Simulation summary

We ran r2SCAN meta-GGA on beta2-ThNa2F6 and found that its cell volume per atom is 13.1 Å^3/atom. We ran r2SCAN meta-GGA on ScMgB2N (space group R3m) and found that its cell volume per atom is 10.4 Å^3/atom. We ran r²SCAN+rVV10 on Sn2ClF3 (space group P213) and found that its cell volume per atom is 19.1 Å^3/atom. Measurements on Sn2ClF3 (P212121) find a volume of 20.39 Å³/atom (diffraction). We ran r2SCAN meta-GGA on orthorhombic Li$_{3}$Pd$_{2}$H$_{5}$ (space group Immm, #71) and found that its cell volume per atom is 9.0 Å^3/atom. We ran r²SCAN+D4 on orthorhombic BN (space group Cmme, #67) and found that its cell volume per atom is 9.2 Å^3/atom. In the lab, BN (F-43m) shows a volume of 5.91 Å³/atom (diffraction). When tetragonal DyBiOS$_{2}$ (space group P4/nmm, #129) is calculated with r2SCAN meta-GGA, the cell volume per atom is 21.5 Å^3/atom. When tetragonal Cs$_{2}$SnH$_{2}$F$_{4}$ (space group I4/mmm, #139) is calculated with r²SCAN+rVV10, the cell volume per atom is 20.2 Å^3/atom. When cubic LaAu$_{2}$Al (space group Fm$\bar{3}$m, #225) is calculated with r2SCAN meta-GGA, the cell volume per atom is 22.0 Å^3/atom.